DFT results

rhombohedral Li2CdPbBr6 (No. 146)
functional: r²SCAN+D3(BJ)
calculated bandgap: 3.42 eV

rhombohedral YPdSi2 (No. 166), at the lattice parameters of YPdGe2
functional: HSEsol
calculated bandgap: 0.00 eV

rhombohedral Ta2W4Mo (No. 166), +1.6% [0001] uniaxial strain
functional: DFT-HSE06
calculated bandgap: 0.00 eV

cubic Co7In (No. 225), at the lattice parameters of Rh7In
functional: r²SCAN+rVV10
calculated bandgap: 0.00 eV

monoclinic CuAlSTe (No. 9), ε_biax = +2% in the (001) plane
functional: CAM-B3LYP+SOC
calculated bandgap: 5.06 eV

trigonal Al4P3Sb (No. 156)
functional: DFT-HSE06
calculated bandgap: 0.90 eV

monoclinic Y6Ge3Se2S (No. 12), ε_biax = +0.75% in the (001) plane
functional: DFT-HSE06
calculated bandgap: 0.00 eV

cubic HgMg3Se4 (No. 215)
functional: optB86b-vdW
calculated bandgap: 1.31 eV

monoclinic CuAgIn (No. 9)
functional: DFT-HSE06
calculated bandgap: 0.00 eV

3R-tungsten disulphide, +1.2% [1-100] uniaxial strain
functional: HSE06+D3(BJ)
calculated bandgap: 1.51 eV
measured: unstrained WS2 (3R, R3m): optical gap 2.07 eV

monoclinic BaAuBSe3 (No. 12), at a pressure of 6 GPa
functional: DFT-HSE06
calculated bandgap: 1.11 eV

tetragonal Li2InGaSe4 (No. 82), at the lattice parameters of Li2InGaS4
functional: DFT-HSE06
calculated bandgap: 3.25 eV

orthorhombic FeWB4 (No. 71)
functional: DFT-r2SCAN
calculated bandgap: 0.00 eV

monoclinic CaAs2 (No. 12)
functional: DFT-HSE06
calculated bandgap: 0.00 eV

tetragonal tungsten(VI) oxide (No. 129), [001], [110] shear strain component = +4.5%
functional: GW (G0W0@PBE)
calculated bandgap: 1.57 eV
measured: unstrained WO3 (monoclinic, P21/c): band gap 2.8 eV

tetragonal KAuSe2 (No. 127), ε_biax = -1% in the (100) plane
functional: DFT-HSE06
calculated bandgap: 1.76 eV

wurtzite zinc telluride
functional: PBEsol+D3
calculated bandgap: 1.69 eV
measured: ZnTe (P63mc): band gap 2.3 eV (nanostructure, micro-photoluminescence of single nanowires at room temperature)

trigonal AsSeCl (No. 156), at a pressure of 4 GPa
functional: DSH
calculated bandgap: 1.54 eV

rhombohedral Sn2GeSi5 (No. 160)
functional: DFT-HSE06
calculated bandgap: 0.58 eV

stannite Cu2CdSnS4 (I-42m), at 3 GPa
functional: DFT-r2SCAN
calculated bandgap: 0.38 eV
measured: Cu2CdSnS4 (stannite, I-42m) at ambient pressure: band gap 1.24 eV (300 K, direct, average or recommended value)

orthorhombic nickel germanide, +2% strain along [001], no Poisson relaxation
functional: HSEsol
calculated bandgap: 0.00 eV

orthorhombic SnHfO4 (No. 31)
functional: DD-RSH-CAM
calculated bandgap: 5.44 eV

rhombohedral K2TlAsCl6 (No. 146)
functional: rSCAN
calculated bandgap: 2.65 eV

monoclinic TeSe2 (No. 5)
functional: rev-vdW-DF2
calculated bandgap: 0.29 eV

Ba2AgAuSb2 (Pc), +1% uniaxial strain along [100], other dimensions held
functional: optPBE-vdW
calculated bandgap: 0.00 eV

MgPbSeS (I41md), on the lattice of MgCdSeS
functional: DFT-HSE06
calculated bandgap: 0.90 eV

monoclinic Ag2ZnTiS3Te (No. 8)
functional: DFT-HSE06
calculated bandgap: 1.30 eV

rhombohedral TlAlPAs (No. 160)
functional: DFT-HSE06
calculated bandgap: 0.83 eV

RhBiSe (P213)
functional: r²SCAN+rVV10
calculated bandgap: 0.45 eV

tetragonal SnSi2Ge3 (No. 119), -1% [001] uniaxial strain
functional: DFT-HSE06
calculated bandgap: 0.75 eV

CdHgSTe (Pmm2), +0.8% biaxial strain in the (001) plane
functional: PBEsol0
calculated bandgap: 1.09 eV

orthorhombic TiV2TaSi4 (No. 25)
functional: DFT-r2SCAN
calculated bandgap: 0.00 eV